Simulation summary

According to HSE06, tetragonal LaCuBi₂ in P4/nmm has an isotropic shear modulus μ (Hill approximation) of 29.28 GPa, a Young's modulus (Voigt–Reuss–Hill average) of 75.77 GPa, an elastic stiffness coefficient c11 of 107.4 GPa, an elastic stiffness coefficient c12 of 37.33 GPa, an elastic stiffness coefficient c13 of 49.65 GPa and an elastic stiffness coefficient c33 of 70.17 GPa. At the r²SCAN+SOC level, orthorhombic Na₂TlCl₃ in Immm shows a computed electronic band gap of 3.34 eV. At the r²SCAN+D3(BJ)-ATM level, trigonal KIrTe₂ in P-3m1 shows an E_f of -0.66 eV atom⁻¹. At the PBEsol+DMFT level, VSnO4 in I41md shows a largest long-lived d-shell local moment in the paramagnetic state of 1.000 Bohr magnetons and a maximum equal-time d-shell moment of 1.529 Bohr magnetons. At the CAM-B3LYP level, monoclinic BaBeSiO₄ in Cm shows a computed electronic band gap of 9.34 eV. At the HSE06 level, LiCu2BiS4 in I-42m (-0.75% biaxial strain in the (001) plane) (remark: doubtful) shows a computed minimum direct band gap of 0.252 eV. According to SCAN+rVV10, hexagonal CaZnOS in P6₃mc (uniaxial [11-20] strain of -0.75%) has a strain energy per atom of 0.230 meV per atom and a uniaxial stress σ (positive in tension) of -0.825 GPa. At the rev-vdW-DF2 level, montroydite (HgO) in Pnma (remark: doubtful: two programs disagree under rev-vdW-DF2) shows an average volume per atom of 16.7 Å3/atom. As measured, it has a volume of 16.07 Å³/atom (diffraction). At the LDA level, monoclinic Cu₂HgIn₂Se₃S₂ in Cm shows a computed electronic band gap of 0.00 eV. At the LDA level, orthorhombic Ga₄S₄TeSe in Imm2 shows an E_f of -0.64 eV atom⁻¹. According to r²SCAN, rhombohedral YNiAuZn in R3m (+1.5% isotropic strain within the (0001) plane) has a (0001) out-of-plane strain of -1.867 %. At the LDA level, RuPt in P-6m2 shows a D(E) averaged from about 0.2 eV below to about 0.2 eV above EF of 1.327 states/eV per atom and an average band velocity magnitude at EF of 3.765 10⁵ m/s. At the PBEsol level, cubic HfRuIrAl in F-43m (remark: without LO-TO splitting) shows a highest-frequency Γ mode without LO–TO splitting of 283 cm⁻¹. According to HSE06, orthorhombic V₅Ru₃ in Cmmm has an average volume per atom of 13.0 Å3/atom. At the HSE12 level, ZrW2S5Se in Cm (at 1.5 GPa) shows a computed electronic band gap of 0.00 eV. According to SevenNet-0 (machine-learned potential), monoclinic Ga₃AlN₃As in Pm ((001)-plane biaxial strain: +2.4%, cell clamped out of plane) has a strain energy per atom of 11.51 meV per atom and an average in-plane stress (σxx + σyy)/2 (tensile > 0) of 5.126 GPa. At the PET-OMat-S (machine-learned potential) level, Pb7Si in R3m shows an average volume per atom of 40.1 Å3/atom. At the SevenNet-l3i5 (machine-learned potential) level, AuGaSn in F-43m (remark: without LO-TO splitting) shows a highest-frequency Γ mode without LO–TO splitting of 108 cm⁻¹. At the MS1 level, hexagonal TaW₂N₃ in P6₃mc shows a D(E) averaged from about 0.4 eV below to about 0.4 eV above EF of 0.658 states/eV per atom. At the GW (G0W0 from PBEsol) level, rhombohedral ScSb₃Se₆ in R3m shows a computed minimum direct band gap of 0.566 eV. At the PET-OMat-S (machine-learned potential) level, GeSiO3 in R-3 (remark: without LO-TO splitting) shows a highest-frequency Γ mode without LO–TO splitting of 786 cm⁻¹. At the optB86b-vdW level, tetragonal LaPdGa₂Al₄ in P4/mmm shows an E_f of -0.63 eV atom⁻¹. At the PBEsol level, tetragonal SrPd₂As₂ in I4/mmm shows an average volume per atom of 19.4 Å3/atom. According to PBEsol, hexagonal LaLiO₂ in P6₃/mmc has an average volume per atom of 17.5 Å3/atom. At the r²SCAN level, rhombohedral ScZn₂BiO₆ in R3 shows a computed electronic band gap of 1.79 eV. According to PBEsol, tetragonal W₂Co in I4/mcm has a D(E) averaged from about 0.2 eV below to about 0.2 eV above EF of 0.849 states/eV per atom. According to SevenNet-l3i5 (machine-learned potential), hexagonal Ca₃SeC₃ in P-6m2 (-2.25% strain along the [0001] axis, no transverse cell relaxation) has a lowest optical-branch frequency at the BZ center (negative for an imaginary mode) of 82.13 cm⁻¹. According to HSE12s, cubic Pt₇Sn in Fm-3m has a computed electronic band gap of 0.00 eV. At the PBEsol level, rhombohedral BeCd₂ZnS₄ in R3m shows a compression modulus of 69 GPa. According to HISS+SOC, La3SbBiAs in C2/c (at 0.5 GPa) has a D(E) averaged from about 0.4 eV below to about 0.4 eV above EF of 0.112 states/eV per atom. At the DSH level, orthorhombic MgZn₂O₃ in Immm shows a computed electronic band gap of 2.68 eV. In the lab, MgZn2O3 (alloy, P63mc) shows a band gap of 3.99 eV (film, optical transmission). According to PBEsol, rhombohedral MgCdZn₃Te₅ in R3m has an elastic stiffness coefficient c13 of 28.31 GPa, an elastic stiffness coefficient c33 of 82.26 GPa, an elastic stiffness coefficient c44 of 14.18 GPa, a Poisson's ratio from the Hill-averaged bulk and shear moduli of 0.325, an isotropic aggregate VP of 3.570 km/s and an isotropic aggregate VS of 1.819 km/s.